With r²SCAN+D3(BJ), we obtain for In5Ga3Te4Se4 in Cm a volume of 29.4 Å³ per atom.

With GGA-PBEsol, we obtain for YNiGa2 in Cmcm a volume of 16.7 Å³ per atom. In the lab, YNiGa2 (Cmcm) shows a volume of 17.18 Å³/atom (diffraction).

With GGA-PBEsol, we obtain for Ba3SiS5 in P-43m a volume of 30.6 Å³ per atom. Measurements on Ba3SiS5 (Pnma) find a volume of 27.44 Å³/atom (diffraction).

Calculations on Ni6InPdSn3Sb in Pmm2 with vdW-DF2 yield a volume of 18.9 Å³ per atom.

With PET-MAD-S 1.6+D3(BJ) (machine-learned potential), we obtain for Cd3Mg3Se5Te in Cm a volume of 28.1 Å³ per atom.

Calculations on Ta2MoPt in P4/mmm with PET-OMAD-S (machine-learned potential) yield a volume of 16.3 Å³ per atom.

With SevenNet-0 (machine-learned potential), we obtain for RuH in Fm-3m a volume of 8.5 Å³ per atom.

Calculations on Nb2WGe6 in C222 with r2SCAN meta-GGA yield a volume of 15.8 Å³ per atom.

With PET-OMat-S (machine-learned potential), we obtain for Ca3ScNSb2 in Immm a volume of 24.5 Å³ per atom.

With GGA-PBEsol, we obtain for CdSnAsP in I212121 a volume of 26.3 Å³ per atom.

With MACE-MPA-0 (machine-learned potential), we obtain for V5Se4 in I4/m a volume of 16.0 Å³ per atom.

With MACE-MPA-0 (machine-learned potential), we obtain for InAl4N2P3 in Cm a volume of 17.5 Å³ per atom.

With GGA-PBEsol, we obtain for Ba2PtNi in R3m a volume of 33.4 Å³ per atom.

With r2SCAN meta-GGA, we obtain for MgZrO3 in R-3 a volume of 11.6 Å³ per atom.

With r2SCAN meta-GGA, we obtain for L12 TiPd3 a volume of 14.8 Å³ per atom. Experimentally, TiPd3 (Pm-3m) has a volume of 13.94 Å³/atom (diffraction).

Calculations on Ta5Mo in P4/mmm with EAM (force field) yield a volume of 17.6 Å³ per atom.